Simulation summary

- CuV2O6 [P-1, #2], -2% uniaxial strain parallel to [001]: HSE06 hybrid DFT calculated band gap 3.48 eV
- naphthalene (C10H8), 1 GPa: TASK calculated smallest direct gap 3.644 eV [measured: C10H8 (P21/c) at ambient pressure: band gap 5.0 eV (lower end of the quoted range of measured gaps)]
- D03 Fe3Ga [Fm-3m, #225]: r2SCAN meta-GGA (remark: doubtful) volume 12.3 Å³ per atom [measured: Fe3Ga (Pm-3m): volume 12.45 Å³/atom (diffraction)]
- Sn2GeS6 [R-3, #148]: rev-vdW-DF2 formation energy -0.44 eV per atom